Simulation summary

alpha-gallium(III) oxide (R3̄c), +2.4% [0001] uniaxial strain, lateral dimensions fixed
functional: DFT-PBE
computed band gap: 2.11 eV
measured: unstrained Ga2O3 (α, corundum, R-3c): band gap 5.1 eV

Sc2InGaO6 (R3), -2% uniaxial strain along [0001]
functional: DFT-PBE
hole mass (harmonic mean over directions): 1.496 m_e

Zr₂Ti₄NbN₇ (R3̄m), (0001) plane strained biaxially by +1.5%
functional: PET-OMAD-S (machine-learned potential)
volume: 10.3 Å³ per atom

tetragonal SRO (I4/mcm), (001) plane strained biaxially by -1.6%
functional: DFT-PBEsol
density of states within about 0.2 eV of the Fermi level: 0.541 states/eV per atom
spin polarisation near the Fermi level: -15.25 %
largest spin moment on one atom: 0.832 μB
energy relative to the unstrained cell: 6.301 meV/atom
mean in-plane stress, positive in tension: -4.992 GPa
measured: SrRuO3 (Pnma): ordered moment 1.4 μB (for Ru, at a low temperature, by neutron diffraction, on a powder)

ordered In₀.₅Ga₀.₅P₀.₂₅Sb₀.₂₅As₀.₅ (C2)
functional: DFT-PBE
shortest distance from Sb to its first shell of neighbours: 2.665 Å
longest distance from Sb to its first shell of neighbours: 2.822 Å

antiperovskite MgCo3C (Pm-3m)
functional: DFT-PBE
density of states within about 0.2 eV of the Fermi level: 0.660 states/eV per atom
spin polarisation near the Fermi level: -54.79 %
largest spin moment on one atom: 0.386 μB

NaCuAl₂O₄ (P6̄m2)
functional: DFT-PBE
density: 3.914 g/cm³
mean distance to the nearest neighbour: 1.937 Å
lattice constant a: 2.908 Å
lattice constant c: 11.85 Å
mean distance from the Na site to its 2 nearest neighbours: 2.098 Å

TiWCo₃Al₃ (P4̄m2)
functional: PET-OMat-S (machine-learned potential)
lowest optical phonon at the zone centre (negative if imaginary): 91.39 cm⁻¹

cadmium sulphide (F4̄3m), in the CdSe lattice
functional: DFT-r2SCAN
mean distance to the nearest neighbour: 2.653 Å
mean distance from the S site to its 4 nearest neighbours: 2.653 Å

Ga₅AlP₆ (P3m1), (0001) plane strained biaxially by -1%
functional: HSE06@PBE
computed smallest direct gap: 2.324 eV

ordered Ge₀.₈₇₅Si₀.₁₂₅ (P3m1)
functional: SevenNet-0 (machine-learned potential)
volume: 23.2 Å³ per atom

NbSnMo2S8 (P-6m2)
functional: rVV10
remark: without LO-TO splitting
highest zone-center phonon frequency: 412 cm⁻¹

ZrHfO4 (P-4m2)
functional: PET-OMAD-S (machine-learned potential)
remark: without LO-TO splitting
highest zone-center phonon frequency: 638 cm⁻¹

ReO3-type tungsten(VI) oxide, (110) plane strained biaxially by +1%
functional: DFT-PBE
energy relative to the unstrained cell: 3.724 meV/atom
mean in-plane stress, positive in tension: 4.250 GPa

AuCuSn2 (P-3m1)
functional: DFT-PBE
volume: 21.5 Å³ per atom

Rb4RhAuC4 (P-3m1)
functional: MACE-MPA-0 (machine-learned potential)
shear modulus (Hill average): 14.55 GPa
Young's modulus (Hill average): 38.38 GPa
elastic constant C11: 39.29 GPa
elastic constant C12: 19.86 GPa
elastic constant C13: 8.17 GPa
elastic constant C33: 234.6 GPa

InGa5N6 (Cm), +1% biaxial strain in the (001) plane
functional: GFN1-xTB (tight binding)
energy relative to the unstrained cell: 1.357 meV/atom
mean in-plane stress, positive in tension: 1.571 GPa

Ga3Al3Sb2N4 (Cm)
functional: PET-OMat-S (machine-learned potential)
shear modulus (Hill average): 55.35 GPa
Young's modulus (Hill average): 142.3 GPa
Poisson's ratio (Hill average): 0.286
longitudinal speed of sound in a polycrystal: 5.921 km/s
transverse speed of sound in a polycrystal: 3.242 km/s
elastic Debye temperature: 431.7 K

Sb₂OTe₂, free-standing 2D crystal, +0.75% in-plane biaxial strain
functional: PBE+D3(BJ)
mean electron effective mass: 0.83 electron masses

gallium(III) phosphide (R3̄m), (112̄0) plane strained biaxially by -0.5%
functional: DFT-r2SCAN
remark: without LO-TO splitting
highest zone-center phonon frequency: 471 cm⁻¹
measured: unstrained GaP (zinc blende, F-43m): highest zone-centre phonon 367.3 cm⁻¹ (300 K, Raman scattering)

ordered Ba₀.₅Sr₀.₅Hf₀.₅Ti₀.₅O₃ (Cm), +1% axial strain in the [001] direction
functional: DFT-PBE
uniaxial stress, positive in tension: 2.345 GPa

TaNb₂VO₁₀ (Pm)
functional: PET-MAD-S 1.6 (machine-learned potential)
volume: 13.5 Å³ per atom

Ag₂BiPO₆ (R3), +1.2% axial strain in the [0001] direction
functional: PW91
remark: doubtful
density of states within about 0.2 eV of the Fermi level: 0.163 states/eV per atom

PtIrSi₂ (Pm)
functional: SCAN
density of states within about 0.4 eV of the Fermi level: 0.150 states/eV per atom

PbHgSSe (Pmm2)
functional: DFT-PBEsol
lattice constant a: 4.246 Å
lattice constant b: 5.654 Å
lattice constant c: 4.211 Å
density: 8.523 g/cm³
mean distance to the nearest neighbour: 2.737 Å
shortest distance from Pb to its first shell of neighbours: 2.827 Å

hafnia (Pa3̄)
functional: DFT-PBEsol
bulk modulus: 250 GPa
measured: HfO2 (PbCl2 type, Pnma): bulk modulus 340 GPa

zinc-blende GaN (F-43m)
functional: PBE0
computed band gap: 3.37 eV
measured: band gap 3.28 eV

ordered Cd₀.₅Zn₀.₅S (Cm), strained +5.4% in shear between [100] and [010]
functional: PET-OMat-S (machine-learned potential)
energy relative to the unstrained cell: 4.364 meV/atom
shear stress: 1.107 GPa

In₂AlP₃ (P3̄m1), 33% unlike-species pairs, P3̄m1 ordering
functional: LAK
density of states within about 0.4 eV of the Fermi level: 0.334 states/eV per atom

ordered Sc₀.₇₅In₀.₂₅N (C2/m), 46% unlike-species pairs, C2/m ordering
functional: DFT-r2SCAN
lattice constant a: 11.16 Å
lattice constant b: 6.423 Å
lattice constant c: 5.581 Å
density: 5.383 g/cm³
mean distance to the nearest neighbour: 2.251 Å
β of the conventional cell: 109.5 °

ordered ZnSe₀.₆Te₀.₄ (Imm2), +2% axial strain in the [001] direction
functional: DFT-r2SCAN
longest distance from Zn to its first shell of neighbours: 2.642 Å
mean transverse strain: -0.689 %

ordered Al₀.₅Ga₀.₅Sb (P4/mmm)
functional: DFT-PBEsol
formation energy: 0.03 eV per atom